{"compound": "Hg3Te2Br2", "space_group": "I213", "measured": "band gap 2.5 eV, band gap 2.7 eV (cubic)", "method": "HSE", "computed smallest direct band-gap energy E_g,dir [eV]": 2.66, "computed SOC-corrected band gap [eV]": 2.47, "computed minimum direct band gap with spin-orbit coupling [eV]": 2.51}
{"compound": "BaMg₅Zn₂", "space_group": "Immm", "method": "r²SCAN", "imaginary part of the interband dielectric function at 0.5 eV": 74, "imaginary part of the interband dielectric function at 0.75 eV": 42, "imaginary part of the interband dielectric function at 1 eV": 30, "imaginary part of the interband dielectric function at 1.25 eV": 26, "imaginary part of the interband dielectric function at 1.5 eV": 25, "imaginary part of the interband dielectric function at 2 eV": 17}
{"compound": "NiSO₃·6H₂O", "space_group": "R3", "method": "r2SCAN+U+rVV10", "magnetic moment at the Ni site [μB]": 1.75}
{"compound": "MgSb2Te4", "space_group": "R-3m", "method": "r2SCAN+rVV10 shifted to the HSE06 gap", "zero-frequency electronic refractive index": 4.56, "ε_∞": 20.8, "589 nm refractive index": 5.63, "long-wavelength refractive-index anisotropy": 0.273, "birefringence Δn at 589 nm": 0.910, "photon energy hν at the 1 per micron onset of direct absorption [eV]": 1.10}
{"compound": "Ac₃CoO₉Zn₂", "space_group": "P3̄m1", "method": "r2SCAN+U", "density of states at the Fermi energy including spin-orbit interaction [per eV per atom]": 0.10}
{"compound": "C₂₂H₂₂N₄NiO₄", "space_group": "P1̄", "method": "r2SCAN+rVV10", "magnetic moment at the Ni site [μB]": 1.64}
{"compound": "AsNb₃", "space_group": "P4₂/n", "method": "r²SCAN", "average Bader charge of Nb [e]": 0.51, "average Bader charge of As [e]": -1.54}
{"compound": "Bi₂CaGa₂", "space_group": "R3̄m", "method": "r2SCAN+rVV10", "remark": "metallic, and in good metals electrons carry most of the heat", "bulk-to-shear modulus ratio": 1.74, "longitudinal elastic wave velocity (v_l) [km s⁻¹]": 3.38, "transverse sound velocity [km s⁻¹]": 1.93, "average speed of sound [km s⁻¹]": 2.14, "Debye temperature (Θ_D) [K]": 206, "κ_ph,min [W m-1 K-1]": 0.42}